First-principles data

- ZrNb$_2$Os (space group P4$_2$/mmc): DFT-LDA magnetic moment 0.00 μB/atom
- MgGa2Br8 (space group I-4m2): HSE06 hybrid DFT calculated least direct gap 3.91 eV
- Sb$_2$As$_2$Se$_5$I$_2$ (space group C2): HSE06 hybrid DFT calculated band gap 1.46 eV
- SbAs (space group Pnma): vdW-DF-cx volume 25.7 Å³/atom [experimental value: SbAs (R-3m): volume 25.35 Å³/atom (diffraction)]
- ThPtPo (space group P4/nmm): r2SCAN meta-GGA magnetic moment 0.00 μB/atom
- CsPt3TlPb3 (space group R-3m): r2SCAN meta-GGA density 9.85 g/cm³, energy above competing phases 85 meV/atom, cohesive energy 3.76 eV/atom, states at Fermi level 0.62 per eV per atom
- KZr3AsS4 (space group Pmma), wavelength: 633, thickness: 10: r2SCAN+rVV10 yellowness b* -11, chroma C* 12, share of sunlight that a flat surface absorbs 69 %, transmittance of daylight through a film 10 nm thick 66 %, width of the hyperbolic range of photon energy 0.20 eV, contrast of the reflectance between polarisations at 633 nm 3 points
- BiAuO$_2$ (space group P2$_1$/m): r2SCAN, of the electrons alone, at long wavelengths refractive index 2.588, birefringence 0.185
- Sc$_3$AlO (space group Pm$\bar{3}$m): anisotropic Eliashberg theory in r2SCAN superconducting temperature by anisotropic Eliashberg theory in r2SCAN 0.8 K
- KYSe$_2$ (space group R$\bar{3}$m): HSE06 hybrid DFT calculated band gap 2.77 eV
- TbTl (space group P4/mmm): GGA-PBEsol mean linear thermal expansion at 300 K in the full quasi-harmonic approximation by PBEsol 18.5 10⁻⁶/K, share of the other modes' expansion at 300 K that stiffening modes cancel, by PBEsol 0.0 %, mismatch with 21 × 10⁻⁶/K of the mean linear thermal expansion at 300 K by PBEsol 4.3 10⁻⁶/K
- RbKSiS$_3$ (space group C2/m): r2SCAN+rVV10 highest vibration at Γ, without the longitudinal shift 596 cm⁻¹, strongest Raman line between 120 and 400 cm⁻¹ 399 cm⁻¹, scattering efficiency of the strongest Raman line between 120 and 400 cm⁻¹ 222.9 10⁻⁹ per cm and steradian, scattering efficiency of all the Raman lines between 120 and 400 cm⁻¹, longitudinal ones aside 443.4 10⁻⁹ per cm and steradian, share of the strongest Raman line between 120 and 400 cm⁻¹ in the spectrum's area 41 %
- cubic antiperovskite Li$_3$OCl: r2SCAN+rVV10 magnetic moment 0.00 μB/atom
- Nb$_2$CSe$_2$ (space group R$\bar{3}$m): r2SCAN+rVV10 calculated band gap 0.00 eV
- VReO6 (space group I4): HSE06 hybrid DFT calculated least direct gap 1.76 eV
- PdCuH (space group P4/mmm): isotropic Eliashberg theory in PBEsol superconducting temperature by isotropic Eliashberg theory 0.0 K
- CsAg$_3$Re$_4$O$_{16}$ (space group C2): r2SCAN meta-GGA volume 16.1 Å³/atom
- ordered AgBr$_{0.25}$Cl$_{0.75}$ (space group Pm$\bar{3}$m): HSE06 hybrid DFT calculated band gap 2.11 eV
- BaMg$_2$PbSn (space group P4/nmm): r2SCAN+rVV10 formation energy -0.56 eV/atom
- Pd$_2$CuBe (space group Fm$\bar{3}$m): phonons alone in PBEsol, at 300 K mean free path of electrons at 300 K 37.1 nm
- Y$_5$Al$_2$Sb (space group Cmcm): r2SCAN meta-GGA volume 27.7 Å³/atom
- CsSbO$_2$ (space group C2/c): DD-RSH-CAM with spin-orbit coupling calculated excess of the least direct gap over the band gap by DD-RSH-CAM 0.08 eV
- KCuZrSe$_3$ (space group Cmcm): r2SCAN meta-GGA density 4.90 g/cm³, energy above competing phases -57 meV/atom, cohesive energy 4.33 eV/atom
- Rh$_4$H$_3$ (space group Fd$\bar{3}$m): r2SCAN meta-GGA largest atomic moment 0.65 μB, magnetisation 0.63 T, size of the spin polarisation at Fermi level 30 %, lead of parallel spins over the best other order 36 meV per magnetic atom
- CrB-type ScGa: r2SCAN meta-GGA (remark: the magnetic order is undecided) magnetic moment 0.09 μB/atom
- Sr$_2$Mg$_2$Hg (space group I4/mmm): r2SCAN meta-GGA volume 31.6 Å³/atom
- LuI2Br (space group C2/m): an optimally tuned hybrid with spin-orbit coupling calculated band gap 4.99 eV
- Os$_2$B (space group P6$_3$/mmc): r2SCAN meta-GGA formation energy -0.12 eV/atom
- K2TeI4 (space group P4/mmm): r2SCAN+rVV10 magnetic moment 0.00 μB/atom
- NaBaSeF (space group P4/nmm): r2SCAN+rVV10 density 4.50 g/cm³, energy above competing phases 41 meV/atom, cohesive energy 4.38 eV/atom
- ZrBe$_2$ (space group P6$_3$/mmc): isotropic Eliashberg theory in PBEsol superconducting temperature by isotropic Eliashberg theory 0.0 K
- MgGe2Se2 (space group P-3m1): r2SCAN+rVV10 with independent particles and r2SCAN+rVV10's gap electronic permittivity by independent particles 13.65, spread of the onset of absorption between polarisations 1.72 eV